Simulation summary

Task: estimate the PBEsol result for ZrNF (P2₁/c).
Answer: atomic volume 12.5 A^3/atom

Task: estimate the PBE result for the nickel gallium antimonide Ni₃Ga₂Sb₂ (C2/m).
Answer: atomic volume 17.3 A^3/atom

Q: What does MACE-MPA-0 (machine-learned potential) give for rock-salt CdSe?
A: The atomic volume is 23.7 A^3/atom.
As measured, CdSe (P63mc) has a volume of 28.05 Å³/atom (diffraction).

Task: estimate the r2SCAN+rVV10 result for Sc₂Ge₂S₅ (P-3m1).
Answer: atomic volume 20.6 A^3/atom